DFT results

rhombohedral InYSc₆O₁₂ (No. 148)
functional: HSE06
computed E_gap: 5.88 eV

NaCl-type SrO, +0.75% uniaxial strain along [001]
functional: mBEEF
average volume per atom: 17.6 Å³/atom
lab value: unstrained SrO (Fm-3m): volume 17.18 Å³/atom (diffraction)

monoclinic Ba₂O₈I₃Br (No. 5)
functional: DD-r²SCANH
computed E_gap: 3.52 eV

monoclinic InSbO₄ (No. 14)
functional: r2SCAN
E_f: -1.72 eV/atom

wurtzite ZnS (No. 186), +6.75% shear strain between [1-100] and [0001]
functional: vdW-DF3-opt2
ΔE vs. the undeformed cell: 7.520 meV/atom
shear stress τ: 1.804 GPa

triclinic GaHg₂CuTe₂SeS (No. 1)
functional: LDA
E_f: -0.28 eV/atom

PbMg4SeTe4 (I4/mmm), at 2 GPa
functional: PBEsol
minimum optical phonon frequency ω_min at the Γ point (imaginary modes negative): 31.33 cm⁻¹

tetragonal Zn₅SSe₂Te₂ (No. 107)
functional: vdW-DF-C09
average volume per atom: 21.2 Å³/atom

orthorhombic TiBa₂OS₃ (No. 71)
functional: PBEsol+U
minimum optical phonon frequency ω_min at the Γ point (imaginary modes negative): -317.5 cm⁻¹

tetragonal AuRhHf₄ (No. 123)
functional: r2SCAN
D(E) averaged from about 0.2 eV below to about 0.2 eV above E_F: 0.520 states/eV per atom
direction-averaged Drude plasma frequency: 3.918 eV
intraband plasma frequency ω_p (E ∥ ab): 4.434 eV
c-axis Drude plasma frequency: 2.591 eV
bulk resistivity × MFP, directional mean: 16.04 10⁻¹⁶ Ω m²
basal-plane ρλ: 12.50 10⁻¹⁶ Ω m²

tetragonal AuNaCs₂O (No. 123)
functional: PBEsol
remark: doubtful
hole eff. mass (directional harmonic avg.): 1.139 mₑ

tetragonal InHg₂CuSe₄ (No. 121), on the lattice of CuHg2GaSe4
functional: N12
remark: without LO-TO splitting
ω_max(Γ): 212 cm⁻¹

trigonal CrSeTe (No. 156)
functional: rVV10
average volume per atom: 23.9 Å³/atom

hexagonal AlZnNb₄C₂ (No. 187)
functional: SevenNet-0 (machine-learned potential)
elastic constant C44: 52.69 GPa
ν (Hill average): 0.348
longitudinal sound speed in the polycrystalline material: 5.548 km/s
polycrystalline transverse sound velocity: 2.676 km/s
θ_D^el: 364.5 K

ScY2P (R-3m)
functional: PBEsol
remark: without LO-TO splitting
ω_max(Γ): 312 cm⁻¹

monoclinic Ta₂Fe₂TeSe₅ (No. 6)
functional: HSE06+D3(BJ)
remark: not the ground state
average volume per atom: 21.5 Å³/atom